cubic LaFeO3 in Pm-3m / r2SCAN+rVV10 / net magnetic moment μ 0.81 μB per atom [expt.: LaFeO3 (orthorhombic perovskite, Pnma): saturation moment per atom = 0.0088 μB (single crystal, in a saturating field, weak ferromagnetic moment of canted antiferromagnet, bulk)]
rhombohedral AsSbSTe<sub>2</sub> in R3m, rhombohedral, at a pressure of 1 GPa / PBE+D3(BJ) / (V − V<sub>0</sub>)/V<sub>0</sub> -2.265 %
tetragonal LiLaIn<sub>6</sub> in P4/mmm, tetragonal, +3% [110] uniaxial strain / DFT (r2SCAN) / lowest zone-centre optic mode frequency (negative when imaginary) 41.49 1/cm
beta-iron monoboride, spin polarisation off / DFT (PBEsol) / average DOS within approximately ±0.2 eV of the Fermi level 1.297 states/eV per atom / energy relative to the ferromagnetically initialized state 99.17 meV per Fe atom
M'-YTaO4 in P2/c, -3.6% biaxial strain in the (001) plane, other dimensions held / DFT (PBEsol) / mean nearest-neighbor separation 1.953 Å / minimum first-shell distance around Y 2.242 Å / maximum first-shell Y–neighbour separation r<sub>max</sub> 2.348 Å
rhombohedral InGaO<sub>3</sub> in R3c, rhombohedral / PW91 / calculated lowest direct bandgap 1.868 eV [expt.: InGaO3 (β-Ga2O3 type, C2/m): band gap = 3.3 eV (approximate)]
monoclinic HfZrTiSiO<sub>8</sub> in P2, monoclinic, (100) in-plane biaxial strain of -2% / DFT (PBEsol) / volume per atom 11.7 A^3/atom
monoclinic ZnSnN<sub>2</sub> (zinc tin nitride) in P2<sub>1</sub>/c, monoclinic / DFT-LDA / transverse acoustic velocity v<sub>T</sub> in polycrystalline form 2.961 km/s / Debye temperature from elastic constants 413.2 K
MnWC2 in Amm2 / DFT (r2SCAN) (remark: doubtful: it includes the strain energy of another functional's geometry) / enthalpy of formation 0.74 eV/atom
cubic barium chloride / GW (G0W0 from PBE) / calculated lowest direct bandgap 7.845 eV
trigonal AlB<sub>2</sub>N<sub>2</sub>P in P3m1, trigonal / DFT (PBEsol) (remark: doubtful) / hole effective mass (harmonic mean over directions) 0.372 m_0
Mg2Pb in Fm-3m, -1.5% uniaxial strain along [001] / PET-OMat-S (machine-learned potential) / volume per atom 27.3 A^3/atom [expt.: unstrained Mg2Pb (Fm-3m): volume = 26.38 Å³/atom (293 K, diffraction)]
tetragonal KBiHf<sub>2</sub>O<sub>6</sub> in P4/mmm, tetragonal / DFT (r2SCAN) / volume per atom 13.6 A^3/atom
TiCo in Pm-3m / DFT (PBEsol) / average DOS within approximately ±0.4 eV of the Fermi level 1.164 states/eV per atom / spin polarization near E<sub>F</sub> 10.33 % / ω<sub>max</sub>(Γ) of the simulation cell 281.2 1/cm / maximum atom-resolved spin moment 0.696 μ_B
orthorhombic TiGaSb in Fdd2, orthorhombic / DFT (PBEsol) / average DOS within approximately ±0.2 eV of the Fermi level 0.385 states/eV per atom
rhombohedral Li<sub>8</sub>VO<sub>6</sub> in R-3, rhombohedral / DFT (PBEsol) / volume per atom 8.1 A^3/atom
trigonal Cu<sub>2</sub>GaInO<sub>4</sub> in P-3m1, trigonal / DFT (PBE) / volume per atom 12.8 A^3/atom
rhombohedral Pb<sub>2</sub>SnTiO<sub>6</sub> in R3m, rhombohedral / DFT-LDA / calculated energy gap 2.52 eV
tetragonal Pb<sub>2</sub>ZrSnO<sub>6</sub> in P4/mmm, tetragonal / PW91 / calculated energy gap 2.45 eV
tetragonal Pb<sub>3</sub>S<sub>2</sub>Se in I4/mmm, tetragonal, +1% [001] uniaxial strain / HSE06@PBE / calculated energy gap 0.75 eV
monoclinic HfFe<sub>5</sub>Sn<sub>2</sub>Ge<sub>2</sub> in Cm, monoclinic, (100) in-plane biaxial strain of +2% / DFT (PBE) / cell length a 9.036 Å / unit-cell parameter b 5.485 Å / unit cell dimension c 7.313 Å / mass per unit volume 8.348 g/cm³ / mean nearest-neighbor separation 2.571 Å / minimum first-shell distance around Ge 2.558 Å
1T-TaS2 in P-3m1 / DFT-LDA / lowest zone-centre optic mode frequency (negative when imaginary) 227.3 1/cm
BiScSTe<sub>2</sub>, two-dimensional crystal, biaxially strained in plane by +1% / hybrid DFT (HSE06) / calculated energy gap 1.40 eV
hexagonal TiCrAlC in P-6m2, hexagonal, P3m1 configuration, 0% heteroatomic pairs / MACE-MPA-0 (machine-learned potential) / volume per atom 12.5 A^3/atom
tetragonal TaMoCo<sub>6</sub> in P4/mmm, tetragonal / LAK / average DOS within approximately ±0.2 eV of the Fermi level 0.778 states/eV per atom
tetragonal CaMgNCl in I-4m2, tetragonal / PET-MAD-S 1.6 (machine-learned potential) (remark: without LO-TO splitting) / highest phonon wavenumber at q = 0 (without LO–TO splitting) 605 1/cm
InGaS2, sheet, -3% biaxial strain in its plane / PBEsol+SOC (remark: doubtful) / IP 6.42 eV
Ni2Al5 in I4/mmm, +1.2% uniaxial strain along [110] / DFT (PBEsol) / average DOS within approximately ±0.2 eV of the Fermi level 0.323 states/eV per atom
rhombohedral Sn<sub>4</sub>S<sub>7</sub>Se in R3m, rhombohedral, (0001) in-plane biaxial strain of +3.6% / hybrid DFT (HSE06) / calculated energy gap 1.56 eV
tetragonal PTO, (100) in-plane biaxial strain of +2.4% / LAK / calculated lowest direct bandgap 3.279 eV
marcasite iron ditelluride / DFT (PBE) / volume per atom 21.4 A^3/atom [expt.: volume = 21.44 Å³/atom (diffraction)]
monoclinic GaAl<sub>3</sub>N<sub>4</sub> in Pm, monoclinic, -3% [100] uniaxial strain / PBE0@PBE / calculated lowest direct bandgap 5.351 eV [expt.: Al0.75Ga0.25N (alloy, wurtzite, P63mc): band gap = 5.25 eV (film, 300 K, deep-UV photoluminescence)]